TASK gives a bromine dopant on an iodine site in strontium hydride iodide (SrHI) (No. 129) (12.5% Br-doped) a computed widest gap in the density of states around E$_{F}$ of 5.077 eV and a computed occupied-unoccupied gap of 5.077 eV.
HSE06+D3(BJ) predicts that a bromine dopant on an iodine site in AlICl$_{6}$ (No. 4) (1 in every 6 substituted) has a computed widest gap in the density of states around E$_{F}$ of 2.770 eV and a computed occupied-unoccupied gap of 2.770 eV.
r2SCAN meta-GGA predicts that a neutral Ti-on-Al antisite in BaAl2Ti2O8 (P-3) (26-atom cell) has a computed widest gap in the density of states around E$_{F}$ of 4.435 eV and a computed occupied-unoccupied gap of 0.000 eV.
HLE16 predicts that a neutral S vacancy in Y2SSeH2 (P-3m1) (24-atom cell) has a computed widest gap in the density of states around E$_{F}$ of 1.378 eV and a computed occupied-unoccupied gap of 0.711 eV.
TASK gives a neutral S vacancy (site 2 of 4) in CdS (R3m) (32-atom cell) a computed widest gap in the density of states around E$_{F}$ of 2.344 eV and a computed occupied-unoccupied gap of 2.344 eV. When undoped CdS (P63mc) is measured, the band gap is 2.4 eV (295 K).
HSE06 hybrid DFT predicts that a neutral F vacancy in CaH2F4 (Fddd) (28-atom cell) has a computed widest gap in the density of states around E$_{F}$ of 4.618 eV, a computed occupied-unoccupied gap of 4.618 eV and a total magnetic moment per cell of 1 μB.
r2SCAN meta-GGA predicts that a selenium dopant on an oxygen site (3-fold site) in Nb$_{3}$HfO$_{6}$ (No. 148) (1 in every 24 substituted) has a computed widest gap in the density of states around E$_{F}$ of 1.115 eV and a computed occupied-unoccupied gap of 1.115 eV.
DFT-LDA predicts that a germanium dopant on a phosphorus site in HgNaPO$_{4}$ (No. 63) (1 in every 4 substituted) has a computed widest gap in the density of states around E$_{F}$ of 1.497 eV and a computed occupied-unoccupied gap of 0.000 eV.
DFT-LDA gives Cl substituting for Se (site 1 of 3) in Ga8Se3S5 (P1) (1 in 6) (remark: doubtful: the moment doesn't fit the electron count, so bands are partly filled on this k-mesh) a computed widest gap in the density of states around E$_{F}$ of 0.563 eV and a computed occupied-unoccupied gap of 0.000 eV.
RS-DDH gives a calcium dopant on a magnesium site (6-fold site) in dimagnesium titanate (Mg$_{2}$TiO$_{4}$) (No. 91) (1 in every 8 substituted) a computed widest gap in the density of states around E$_{F}$ of 5.772 eV and a computed occupied-unoccupied gap of 5.772 eV.
HSE06 hybrid DFT predicts that a lutetium dopant on a strontium site in SrGe$_{2}$O$_{5}$ (No. 15) (1 in every 4 substituted) has a computed widest gap in the density of states around E$_{F}$ of 3.835 eV and a computed occupied-unoccupied gap of 0.000 eV.
HSE06 hybrid DFT gives Cd substituting for In (site 1 of 5) in In5AlP2As4 (P1) (1 in 15) (remark: doubtful: the k-mesh, or the interpolation on it, may be too coarse) a computed widest gap in the density of states around E$_{F}$ of 0.871 eV.
HISS gives 6H-SiC (P63mc) a computed widest gap in the density of states around E$_{F}$ of 3.449 eV and a computed occupied-unoccupied gap of 3.449 eV. In experiments on it, the band gap is 3.03 eV (6H).
HSE06 hybrid DFT gives a lead dopant on a gallium site in GaIn$_{2}$N$_{3}$ (No. 9) (1 in every 6 substituted) a computed widest gap in the density of states around E$_{F}$ of 0.830 eV and a computed occupied-unoccupied gap of 0.000 eV.
mBJ predicts that a strontium dopant on a magnesium site in rock-salt magnesium monoxide (1 in every 27 substituted) has a computed widest gap in the density of states around E$_{F}$ of 6.597 eV and a computed occupied-unoccupied gap of 6.597 eV. Experiment gives undoped MgO (Fm-3m) a band gap of 7.8 eV.
HSE06 hybrid DFT predicts that an oxygen dopant on a nitrogen site (next to 1 Al, 1 In and 4 Sc) in AlIn$_{2}$Sc$_{5}$N$_{8}$ (No. 21) (1 in every 16 substituted) has a computed widest gap in the density of states around E$_{F}$ of 1.867 eV and a computed occupied-unoccupied gap of 0.000 eV.